Simulation summary

Cu2Ca [Imma]
functional: rev-vdW-DF2
E_f: -0.17 eV/atom

CuNaO2 [Cmcm]
functional: HSE06 hybrid DFT
calculated E_g^dir: 2.88 eV

NbSe2I2 [C2/m]
functional: DD-r²SCANH with spin-orbit coupling
calculated bandgap: 2.02 eV

TiK2S3 [C2/c]
functional: GW (G₀W₀@r²SCAN)
calculated bandgap: 2.60 eV

Hg2MoO4·H2O [P-1]
functional: r²SCAN+D4
calculated E_g^dir: 2.68 eV

Cs2TlI3 [P-3m1]
functional: r2SCAN meta-GGA
formation energy with respect to competing phases: 13 meV atom⁻¹

AgCaAs [Pnma]
functional: r2SCAN meta-GGA
density ρ: 5.75 g/cm^3
formation energy with respect to competing phases: 14 meV atom⁻¹
cohesion energy: 3.50 eV/atom

RuTiP [P-62m]
functional: r2SCAN meta-GGA
density ρ: 7.30 g/cm^3
formation energy with respect to competing phases: 12 meV atom⁻¹
cohesion energy: 5.88 eV/atom
DOS(E_F): 0.90 per eV per atom

NaAgBr2 [P4/mmm]
functional: r²SCAN+rVV10
E_f: -1.11 eV/atom

LuAlF6 [R-3]
functional: r2SCAN meta-GGA
volume: 14.1 Å3/atom

Ga3AsS3 [Amm2]
functional: r2SCAN meta-GGA
electron band mass: 0.21 m0

LiNbO3-type TiMgO3
functional: HSE06 hybrid DFT
calculated E_g^dir: 5.31 eV
lab value: TiMgO3 (R-3): band gap = 3.7 eV (298 K)

Ag2Ba3Ge2Te [R-3m]
functional: r2SCAN meta-GGA
magnetization M: 0.09 μ_B/atom

PtMg2Li2 [R-3m]
functional: r²SCAN+rVV10
α_sol (flat surface): 26 %

Na2CO3 [C2/m]
functional: HSE06 hybrid DFT
volume: 11.6 Å3/atom
lab value: volume = 11.56 Å³/atom (295 K, diffraction)

LaScO3 [R3c]
functional: r2SCAN meta-GGA
volume: 13.3 Å3/atom
lab value: LaScO3 (Pnma): volume = 13.31 Å³/atom (diffraction)